Simulation summary

Ti3NbC (C2/m) by r2SCAN → field gradient Vzz (Nb) -10.8 ×10²¹ V/m², field gradient's asymmetry (Nb) 0.09, quadrupole coupling size (Nb) 83.9 MHz, highest NQR line (Nb) 14.0 MHz, field gradient Vzz (C) 0.85 ×10²¹ V/m², field gradient's asymmetry (C) 0.47
Rb3CoRh2Se6 (C2/m) by HSE06 → theoretical least direct gap 1.87 eV, theoretical band gap with spin-orbit coupling 1.75 eV
wurtz-stannite Cu2CdSiS4 by r2SCAN → gap slope with pressure 55.2 meV/GPa, theoretical gap slope with log volume -4.42 eV, theoretical least direct gap slope with log volume -4.42 eV, hydrostatic bulk modulus 80.2 GPa
Ba2RhIrZn6 (R-3m) by r2SCAN → interband ε2 (3 eV) 9.0, interband ε2 (5 eV) 6.2
Na4Co7(PO4)6 (Cm) by r2SCAN+U → volume 11.5 Å³ per atom; vs experimental value: volume = 11.48 Å³/atom (293 K, diffraction)
La8CoRuPt2 (P2/m) by r2SCAN → states at the Fermi level 0.78 per eV per atom
CoNi3 (R-3m) by r2SCAN → elastic constant (C11) 413 GPa, elastic constant (C12) 152 GPa, elastic constant (C13) 113 GPa, elastic constant (C33) 424 GPa, elastic constant (C44) 86.1 GPa, elastic constant (C14) 39.6 GPa
Na2YPuO6 (R3) by r2SCAN+U → magnetic moment 0.00 μB per atom
Ti3CoRh2 (P4/mmm) by r2SCAN → log moment slope with log volume 1.19, hydrostatic bulk modulus 189 GPa
C11H7ClFN3O (Cc) by HSE06 → theoretical band gap 3.30 eV
NaIF6 (R-3) by r2SCAN → volume 15.9 Å³ per atom
Sr7Ca2Al3O12F3 (P1) by r2SCAN → electron density of states mass 0.43 m_e, effective density of conduction states at 300 K 7.1e+18 per cm³, distance to the next conduction band 0.44 eV, hole mass 2.6 m_e, hole density of states mass 4.0 m_e, effective density of valence states at 300 K 2e+20 per cm³